cubic InCu$_2$Sm (No. 225) / DFT (r2SCAN) / V/N: 18.5 A^3/atom; vs measured: volume 19.07 Å³/atom (diffraction)
rhombohedral Cu$_2$Y$_2$Se (No. 166) / r2SCAN+D4 / V/N: 20.9 A^3/atom
orthorhombic InCd$_6$Sr$_2$ (No. 63) / DFT (r2SCAN) / V/N: 25.8 A^3/atom
monoclinic Sc$_2$HCl$_2$ (No. 12) / DFT (r2SCAN) / V/N: 19.1 A^3/atom
tetragonal Y$_5$Te$_4$I (No. 87) / r2SCAN+rVV10 / V/N: 29.6 A^3/atom
tetragonal Au$_6$CaSi$_2$ (No. 123) / DFT (r2SCAN) / V/N: 18.4 A^3/atom
triclinic V$_6$Ag$_{11}$O$_{26}$ (No. 2) / r2SCAN+U / V/N: 13.8 A^3/atom
half-Heusler PdYSb / DFT (r2SCAN) / V/N: 23.7 A^3/atom
rhombohedral ordered Bi$_2$Te$_{2.5}$S$_{0.5}$ (No. 166) / r2SCAN+rVV10 / V/N: 33.6 A^3/atom
orthorhombic Nb$_3$Zr$_5$Ba$_3$LiO$_{21}$ (No. 36) / DFT (r2SCAN) / V/N: 14.1 A^3/atom
monoclinic NaCo2(SeO4)2(OH)·H2O (Cm, no. 8) / r2SCAN+U / V/N: 10.8 A^3/atom
cubic ordered In$_{0.75}$Al$_{0.25}$Sb (No. 215) / r2SCAN+rVV10 / V/N: 33.2 A^3/atom
rhombohedral MnCa$_4$O$_5$ (No. 166) / DFT (r2SCAN) / V/N: 13.1 A^3/atom
rhombohedral GaCuBa$_2$ (No. 160) / rev-vdW-DF2 / V/N: 36.9 A^3/atom
Ga2BiSb (I-42d) / HSE06+D3 / V/N: 29.0 A^3/atom
monoclinic CdCu$_2$PbTe$_3$Se (No. 8) / r2SCAN+rVV10 / V/N: 29.1 A^3/atom